{"compound": "Hf2ZrTa3N6", "space_group": "No. 156", "method": "PET-MAD-S 1.6 (machine-learned potential)", "bulk modulus B0 [GPa]": 247}
{"compound": "AlCu(11-20)", "space_group": "No. 187", "system": "8.3 Å film", "method": "r²SCAN+D4", "electron work function [eV]": 4.20}
{"compound": "ZnCd3TeSe3", "space_group": "No. 160", "method": "Stillinger-Weber (force field)", "bulk modulus B0 [GPa]": 55}
{"compound": "cubic Mg2Sn(111)", "system": "15.7 Å film", "method": "PET-OMat-S (machine-learned potential)", "surface energy γ [J/m^2]": 0.43}
{"compound": "GeSiN2O", "space_group": "No. 8", "method": "HSE06@PBE", "theoretical max. energy gap near EF [eV]": 4.924, "theoretical energy of the lowest unoccupied state relative to the highest occupied state [eV]": 4.924}
{"compound": "PdSn4", "space_group": "No. 68", "method": "r2SCAN meta-GGA", "remark": "doubtful: it includes the strain energy of another functional's geometry", "ΔEf [eV per atom]": -0.16, "experiment": "formation enthalpy = -135 kJ/mol"}
{"compound": "NaCl-type LaSe(110)", "system": "8.5 Å film", "method": "DFT-LDA", "electron work function [eV]": 2.80}
{"compound": "TiBe", "space_group": "Imma", "method": "TPSS", "remark": "doubtful: it includes the strain energy of another functional's geometry", "ΔE_mix vs. P63/mmc Be and P63/mmc Ti [meV per atom]": -84.90}